## defect chalcopyrite CdAl2S4 (space group I-4)
PET-OMat-S (machine-learned potential) results
average lattice thermal conductivity at 300 K: 6.161 W/m-K
lattice thermal conductivity perpendicular to the c axis at 300 K: 6.167 W/m-K
lattice thermal conductivity κL along c at 300 K: 6.147 W/m-K
lattice thermal conductivity (κxx + κyy + κzz)/3 at 300 K with one isotope per element: 6.281 W/m-K

## Zr2N2S (space group P-3m1), at 4 GPa
PET-OMAD-S (machine-learned potential) results
average lattice thermal conductivity at 300 K: 23.34 W/m-K
lattice thermal conductivity perpendicular to the c axis at 300 K: 28.22 W/m-K
lattice thermal conductivity κL along c at 300 K: 13.59 W/m-K
lattice thermal conductivity (κxx + κyy + κzz)/3 at 300 K with one isotope per element: 25.00 W/m-K

## tetragonal Al2 In1 P3 (space group I-4m2)
PET-OMAD-S (machine-learned potential) results
average lattice thermal conductivity at 300 K: 27.80 W/m-K
lattice thermal conductivity perpendicular to the c axis at 300 K: 32.63 W/m-K
lattice thermal conductivity (κxx + κyy + κzz)/3 at 300 K with one isotope per element: 27.86 W/m-K

## alpha-quartz SiO2 (space group P3_121)
PET-OMAD-S (machine-learned potential) results
average lattice thermal conductivity at 300 K: 5.851 W/m-K
lattice thermal conductivity perpendicular to the c axis at 300 K: 4.462 W/m-K
lattice thermal conductivity κL along c at 300 K: 8.629 W/m-K
lattice thermal conductivity (κxx + κyy + κzz)/3 at 300 K with one isotope per element: 5.863 W/m-K
experiment: thermal conductivity = 8.8 W/(m K) (quartz, 283 K, soil constituent), thermal conductivity = 6.5 W/(m K) (α-quartz, single crystal, in the basal plane), thermal conductivity = 13 W/(m K) (quartz, single crystal, along c, 298 K)

## fluorite-type BaF2, -2% biaxial strain in the (111) plane
PET-OMat-S (machine-learned potential) results
average lattice thermal conductivity at 300 K: 6.348 W/m-K
lattice thermal conductivity perpendicular to the c axis at 300 K: 6.599 W/m-K
lattice thermal conductivity κL along c at 300 K: 5.844 W/m-K
lattice thermal conductivity (κxx + κyy + κzz)/3 at 300 K with one isotope per element: 6.363 W/m-K
experiment: unstrained BaF2 (Fm-3m): thermal conductivity = 11.7 W/(m K), thermal conductivity = 0.109 W/(cm K) (single crystal, 305 K)

## tetragonal ordered Sc0.5Ga0.5N (space group P-4m2)
PET-MAD-S 1.6 (machine-learned potential) results
average lattice thermal conductivity at 300 K: 64.92 W/m-K
lattice thermal conductivity perpendicular to the c axis at 300 K: 76.87 W/m-K
lattice thermal conductivity κL along c at 300 K: 41.02 W/m-K
lattice thermal conductivity (κxx + κyy + κzz)/3 at 300 K with one isotope per element: 67.54 W/m-K

## CaMg2Sb2 (space group P-3m1), +1% biaxial strain in the (0001) plane
PET-OMAD-S+D3(BJ) (machine-learned potential) results
average lattice thermal conductivity at 300 K: 5.862 W/m-K
lattice thermal conductivity perpendicular to the c axis at 300 K: 5.847 W/m-K
lattice thermal conductivity κL along c at 300 K: 5.893 W/m-K
lattice thermal conductivity (κxx + κyy + κzz)/3 at 300 K with one isotope per element: 5.929 W/m-K
experiment: unstrained CaMg2Sb2 (P-3m1): thermal conductivity = 4.55 W/(m K) (polycrystal, 295 K, laser flash)

## B1 BaSe, at 8 GPa
PET-OMAD-S (machine-learned potential) results
average lattice thermal conductivity at 300 K: 14.14 W/m-K
lattice thermal conductivity (κxx + κyy + κzz)/3 at 300 K with one isotope per element: 14.42 W/m-K

## rock salt SrSe (space group Fm-3m), at 2 GPa
PET-OMat-S (machine-learned potential) results
average lattice thermal conductivity at 300 K: 16.83 W/m-K
lattice thermal conductivity (κxx + κyy + κzz)/3 at 300 K with one isotope per element: 18.00 W/m-K

## tetragonal K1 Li1 Te1 (space group P4/nmm)
PET-OMat-S (machine-learned potential) results
average lattice thermal conductivity at 300 K: 1.868 W/m-K
lattice thermal conductivity perpendicular to the c axis at 300 K: 2.223 W/m-K
lattice thermal conductivity κL along c at 300 K: 1.159 W/m-K
lattice thermal conductivity (κxx + κyy + κzz)/3 at 300 K with one isotope per element: 1.922 W/m-K

## trigonal Ba1 Cd2 P2 (space group P-3m1)
PET-OMat-S+D3(BJ) (machine-learned potential) results
average lattice thermal conductivity at 300 K: 5.123 W/m-K
lattice thermal conductivity perpendicular to the c axis at 300 K: 5.543 W/m-K
lattice thermal conductivity κL along c at 300 K: 4.283 W/m-K
lattice thermal conductivity (κxx + κyy + κzz)/3 at 300 K with one isotope per element: 5.322 W/m-K

## Ca3PCl3 (space group Pm-3m), +3% biaxial strain in the (001) plane
PET-MAD-S 1.6+D3(BJ) (machine-learned potential) results
average lattice thermal conductivity at 300 K: 3.451 W/m-K
lattice thermal conductivity perpendicular to the c axis at 300 K: 3.019 W/m-K
lattice thermal conductivity κL along c at 300 K: 4.315 W/m-K
lattice thermal conductivity (κxx + κyy + κzz)/3 at 300 K with one isotope per element: 3.497 W/m-K

## famatinite-type Ga0.75Al0.25As
PET-OMAD-S (machine-learned potential) results
average lattice thermal conductivity at 300 K: 25.15 W/m-K
lattice thermal conductivity perpendicular to the c axis at 300 K: 25.69 W/m-K
lattice thermal conductivity κL along c at 300 K: 24.07 W/m-K
lattice thermal conductivity (κxx + κyy + κzz)/3 at 300 K with one isotope per element: 25.46 W/m-K

## gahnite (ZnAl2O4), at 12 GPa
PET-OMat-S (machine-learned potential) results
average lattice thermal conductivity at 300 K: 32.71 W/m-K
lattice thermal conductivity (κxx + κyy + κzz)/3 at 300 K with one isotope per element: 33.87 W/m-K
experiment: ZnAl2O4 (Fd-3m) at ambient pressure: thermal conductivity = 27.3 W/(m K) (ceramic, 97.0% dense, xenon flash)

## sinoite (Si2N2O), +3% uniaxial strain along [010]
PET-OMat-S (machine-learned potential) results
average lattice thermal conductivity at 300 K: 68.36 W/m-K
lattice thermal conductivity (κxx + κyy + κzz)/3 at 300 K with one isotope per element: 69.41 W/m-K

## half-Heusler TiCoSb (space group F-43m)
PET-OMat-S+D3(BJ) (machine-learned potential) results
average lattice thermal conductivity at 300 K: 26.60 W/m-K
lattice thermal conductivity (κxx + κyy + κzz)/3 at 300 K with one isotope per element: 27.30 W/m-K
experiment: thermal conductivity = 25 W/(m K) (300 K)

## InAlSb2 (space group P-4m2), -1.5% biaxial strain in the (001) plane
PET-OMAD-S (machine-learned potential) results
average lattice thermal conductivity at 300 K: 12.05 W/m-K
lattice thermal conductivity perpendicular to the c axis at 300 K: 12.54 W/m-K
lattice thermal conductivity κL along c at 300 K: 11.08 W/m-K
lattice thermal conductivity (κxx + κyy + κzz)/3 at 300 K with one isotope per element: 12.12 W/m-K

## cubic As4 B3 Ga1 (space group P-43m)
DFT-PBEsol results
average lattice thermal conductivity at 300 K: 67.49 W/m-K
lattice thermal conductivity (κxx + κyy + κzz)/3 at 300 K with one isotope per element: 70.74 W/m-K

## hawleyite (CdS)
DFT-PBEsol results
average lattice thermal conductivity at 300 K: 15.78 W/m-K
lattice thermal conductivity (κxx + κyy + κzz)/3 at 300 K with one isotope per element: 16.66 W/m-K
experiment: CdS (phase not stated): thermal conductivity = 0.16 W/(cm K) (300 K, lattice part)

## VFeP (space group F-43m)
PET-OMat-S (machine-learned potential) results
remark: doubtful
average lattice thermal conductivity at 300 K: 56.22 W/m-K
lattice thermal conductivity (κxx + κyy + κzz)/3 at 300 K with one isotope per element: 57.28 W/m-K

## wurtzite BN, +0.75% shear strain between [11-20] and [0001]
PET-OMAD-S (machine-learned potential) results
average lattice thermal conductivity at 300 K: 665.0 W/m-K
lattice thermal conductivity perpendicular to the c axis at 300 K: 682.8 W/m-K
lattice thermal conductivity κL along c at 300 K: 629.5 W/m-K
lattice thermal conductivity (κxx + κyy + κzz)/3 at 300 K with one isotope per element: 1153 W/m-K
experiment: unstrained BN (h-BN, P63/mmc): thermal conductivity = 390 W/(m K) (in the basal plane, 298 K); unstrained BN (hexagonal, P63/mmc): thermal conductivity = 3 W/(m K) (along c, approximate value); unstrained BN (phase not stated): thermal conductivity = 60 W/(m K) (ceramic, 298 to 373 K)

## B3 AlAs
DFT-PBEsol results
average lattice thermal conductivity at 300 K: 74.72 W/m-K
lattice thermal conductivity (κxx + κyy + κzz)/3 at 300 K with one isotope per element: 74.72 W/m-K
experiment: thermal conductivity = 80 W/(m K) (zincblende)

## c-BP, at 12 GPa
PET-MAD-S 1.6 (machine-learned potential) results
average lattice thermal conductivity at 300 K: 634.5 W/m-K
lattice thermal conductivity (κxx + κyy + κzz)/3 at 300 K with one isotope per element: 715.5 W/m-K
experiment: BP (cubic, F-43m) at ambient pressure: thermal conductivity = 500 W/(m K) (298 K)

## delafossite AgInO2 (space group R-3m), at 5 GPa
PET-OMAD-S (machine-learned potential) results
average lattice thermal conductivity at 300 K: 15.90 W/m-K
lattice thermal conductivity perpendicular to the c axis at 300 K: 15.02 W/m-K
lattice thermal conductivity κL along c at 300 K: 17.68 W/m-K
lattice thermal conductivity (κxx + κyy + κzz)/3 at 300 K with one isotope per element: 15.98 W/m-K